PET-OMAD-S (machine-learned potential) run on Cs2HgSe4Sn [I-4] finished: lowest zone-center optical phonon frequency (negative if imaginary) = 22.37 cm^-1
WC run on CSi5Sn2 [Cmm2] finished: computed energy band gap = 0.00 eV
SCAN run on ordered W1.5Mo0.5Ru [P4/mmm] finished: enthalpy of formation = 0.24 eV atom⁻¹
rev-vdW-DF2 run on Ga2TaV [Amm2], +1.6% biaxial strain in the (001) plane finished: volume per atom = 15.7 Å³ per atom
PET-MAD-S 1.6 (machine-learned potential) run on Ti6MoAlC4 [P-6m2] finished: volume per atom = 12.6 Å³ per atom
HSE06 run on Ni2B [C2/m] (remark: doubtful: it includes the strain energy of another functional's geometry) finished: enthalpy of formation = -0.22 eV atom⁻¹ [experiment: Ni2B (tetragonal, I4/mcm): formation enthalpy = -0.22 eV/atom (298 K)]
r2SCAN+D3(BJ) run on AlGaMg3Se6 [R3m], +3% uniaxial strain along [1-100] finished: volume per atom = 24.3 Å³ per atom
LDA run on Ba3OS2 [P-3m1] finished: directionally averaged hole effective mass (harmonic mean) = 0.622 m_0, GH = 25.64 GPa, VRH Young's modulus = 66.99 GPa, elastic tensor component C11 = 84.27 GPa, elastic tensor component C12 = 46.30 GPa
MACE-MPA-0 (machine-learned potential) run on O8P2SrTi [C2/m] finished: volume per atom = 13.6 Å³ per atom [experiment: O8P2SrTi (C2/c): volume = 12.90 Å³/atom (293 K, diffraction)]
PBEsol run on LiSrAs [P-6m2] finished: elastic tensor component C13 = 10.27 GPa, elastic tensor component C33 = 90.61 GPa, elastic tensor component C44 = 19.21 GPa, Poisson's ratio (Voigt–Reuss–Hill average) = 0.214, polycrystalline P-wave velocity = 4.461 km/s, shear sound speed (polycrystalline) = 2.690 km/s
PET-OMat-S (machine-learned potential) run on AuBi3Cu [P2_1/m] finished: bulk modulus B0 = 52 GPa
LAK run on Mg4N6PSb [Cm] finished: computed Eg^dir = 3.502 eV
SevenNet-l3i5 (machine-learned potential) run on Mo2Si3C5 [R3m] finished: bulk modulus B0 = 224 GPa
r2SCAN run on Mo3N5Zr2 [P-6m2] finished: electrical resistivity at 300 K = 48.4 μΩ·cm
PBEsol run on F2O6ScSe2Y [Pm] finished: enthalpy of formation = -2.38 eV atom⁻¹
MACE-MPA-0 (machine-learned potential) run on Br2IK [P6_3/mmc] finished: enthalpy of formation = -1.12 eV atom⁻¹
rVV10 run on BN [Fmm2], +6.75% shear strain between [001] and [100] finished: energy difference ΔE with respect to the unstrained lattice = 43.88 meV atom⁻¹, shearing stress (τ) = 22.73 GPa
r2SCAN+D3(BJ) run on CrSiTe3 [R-3], +1.6% uniaxial strain along [1-100] finished: max. atomic spin moment ms = 3.326 μB, energy difference ΔE with respect to the unstrained lattice = 1.977 meV atom⁻¹, uniaxial stress (+ tensile, − compressive) = 1.418 GPa [experiment: unstrained CrSiTe3 (layered rhombohedral, R-3): ordered moment = 2.86 μB (single crystal, for Cr, 2 K, dc magnetization)]
r2SCAN run on ordered VGe0.5Si1.5 [Amm2] finished: enthalpy of formation = -0.29 eV atom⁻¹
MACE-MPA-0 (machine-learned potential) run on Pb2S2SnTe [P-3m1], at 6 GPa finished: volume per atom = 26.1 Å³ per atom
PBEsol run on CdCu2O8V2Zn [C2/m], +1.5% biaxial strain in the (001) plane finished: energy difference ΔE with respect to the unstrained lattice = 2.435 meV atom⁻¹, mean biaxial stress (tension positive) = 2.242 GPa
r2SCAN+SOC run on Cu2GeHgS2Te2 [Fmm2] finished: volume per atom = 24.1 Å³ per atom
r2SCAN run on AlGaS3 [R3c] finished: unit-cell parameter a = 6.087 angstrom, length of lattice vector c = 16.51 angstrom, volumetric mass density = 3.628 g/cm³, average nearest-neighbor distance = 2.375 angstrom
vdW-DF-cx run on InSb6ScY4 [Cm] (remark: doubtful: it includes the strain energy of another functional's geometry) finished: enthalpy of formation = -0.63 eV atom⁻¹
PBEsol run on Ag2Te4ZnZr [I-4] finished: θD from elastic constants = 129.3 K
r2SCAN run on Ge4NbTi [F222] finished: electron-phonon coupling strength λ = 0.404, electronic mean free path ℓ at 300 K = 9.111 nm
PET-OMAD-S (machine-learned potential) run on P2Rh2Sr [I4/mmm] (remark: without LO-TO splitting) finished: highest phonon wavenumber at q = 0 (without LO–TO splitting) = 364 cm^-1
revM06 run on AlCLi [F-43m] finished: computed Eg^dir = 6.015 eV
HISS run on AgLuPd2 [P4/mmm], on the lattice of ScPd2Ag finished: lowest zone-center optical phonon frequency (negative if imaginary) = 115.8 cm^-1
r2SCAN run on MgPb2S2Se [I4/mmm] finished: volumetric mass density = 6.470 g/cm³, average nearest-neighbor distance = 2.711 angstrom, unit-cell parameter a = 4.135 angstrom, length of lattice vector c = 17.46 angstrom, average of the 6 shortest interatomic distances from the Mg site = 2.801 angstrom
HSE12s run on AgCu2InS4 [I-42m], on the lattice of AgCu2GaS4 finished: computed energy band gap = 0.00 eV
PET-MAD-S 1.6 (machine-learned potential) run on CdLa2N2 [I4/mmm] (remark: doubtful: it relaxed to a cell whose proportions differ from the given one's by over 8%; without LO-TO splitting) finished: highest phonon wavenumber at q = 0 (without LO–TO splitting) = 356 cm^-1